Simulation summary

When MgSnO3 (phase not stated) is measured, the optical gap is 3.38 eV (film, direct allowed, spray-deposited from 1:1 Mg:Sn solution, annealed at 500 C, Tauc plot). HSE06@PBE gives ilmenite-type magnesium metastannate in R-3, No. 148 a calculated bandgap energy of 4.38 eV. GGA-PBE predicts that ZrTaAl2 in P4/mmm, No. 123 has a calculated bandgap energy of 0.00 eV. In the lab, MgO (rocksalt, Fm-3m) at ambient pressure shows a band gap of 7.5 eV (direct). r2SCAN+D4 predicts that MgO in Fm-3m (at 1.5 GPa) has a calculated bandgap energy of 5.89 eV. Experiment gives TlBiS2 (R-3m) at ambient pressure a band gap of 0.4 eV. LDA (VWN) predicts that TlBiS2 in R-3m (at 6 GPa) has a calculated bandgap energy of 0.00 eV. Measurements on SiO2 (phase not stated) at ambient pressure find a band gap of 9.0 eV (indirect). GGA-PBEsol predicts that α-cristobalite silica (pressure: 3 GPa) has a calculated bandgap energy of 5.71 eV. In experiments on OsAs2 (Pnnm), the optical gap is 0.9 eV (300 K, direct). B3PW91 predicts that omeiite (OsAs2) in Pnnm has a calculated bandgap energy of 1.76 eV. Experimentally, Si0.5Ge0.5 (alloy, amorphous) has an optical gap of 1.43 eV (film, hydrogenated a-Si,Ge:H, about 50 at.% Ge, magnetron sputtered, Tauc plot). r2SCAN meta-GGA gives zinc-blende SiGe in F-43m a calculated bandgap energy of 0.78 eV. Measurements on BN (F-43m) find a band gap of 6.0 eV (cubic). r2SCAN meta-GGA predicts that c-boron nitride has a calculated bandgap energy of 5.01 eV. HSE06@PBE predicts that AlBP2 in R3m, No. 160 has a calculated bandgap energy of 1.18 eV. GGA-PBEsol gives Sc4Cu3Au in Im-3m, No. 229 a calculated bandgap energy of 0.00 eV. GW (G0W0 from LDA) gives SrGaSiH in P3m1 a calculated bandgap energy of 0.81 eV. In experiments on Ca2Si (Pnma), the band gap is 0.9 eV (298 K, from conductivity slope or optical absorption edge, not stated which). GGA-PBE gives cubic dicalcium silicide a calculated bandgap energy of 0.56 eV. GGA-PBE gives L12 Ni3Ge in Pm-3m, No. 221 (pressure: 12 GPa) a calculated bandgap energy of 0.00 eV. Measurements on unstrained NbN (Fm-3m) find a band gap of 0 eV (a metal, no gap). GGA-PBE predicts that δ′-niobium nitride in P63/mmc, No. 194 (-1% (0001) biaxial strain) has a calculated bandgap energy of 0.00 eV. Measurements on BAs (cubic (zinc blende), F-43m) at ambient pressure find a band gap of 1.82 eV (single crystal, 300 K, UV-visible absorption). HSE06@PBE predicts that zincblende boron arsenide (pressure: 10 GPa) has a calculated bandgap energy of 1.77 eV. Measurements on CdSe (P63mc) find a band gap of 1.74 eV (α, 298 K). WC gives hexagonal cadmium selenide a calculated bandgap energy of 0.50 eV. SCAN predicts that CdHgTe2 in P-4m2, No. 115 has a calculated bandgap energy of 0.00 eV. GGA-PBEsol gives YAg2Cd in Fm-3m a calculated bandgap energy of 0.00 eV. As measured, PtAl (P213) has a band gap of 0 eV (a metal, no gap). optB86b-vdW predicts that B20 PtAl in P213, No. 198 has a calculated bandgap energy of 0.00 eV. GGA-PBEsol predicts that NbRuN in P4/nmm, No. 129 has a calculated bandgap energy of 0.00 eV. Experiment gives unstrained BeSe (F-43m) a band gap of 4.2 eV. DFT-LDA gives zincblende beryllium selenide (ε_[111] = -1.5%, uniaxial) a calculated bandgap energy of 2.28 eV. GW (G0W0 from PBE) gives δ-HAlO2 in Pmn21, No. 31 a calculated bandgap energy of 8.83 eV. DFT-LDA gives MgAgSn in F-43m a calculated bandgap energy of 0.00 eV. Measurements on ZnSe (F-43m) find a band gap of 2.58 eV (298 K). GGA-PBEsol predicts that zincblende zinc selenide in F-43m, No. 216 has a calculated bandgap energy of 1.23 eV.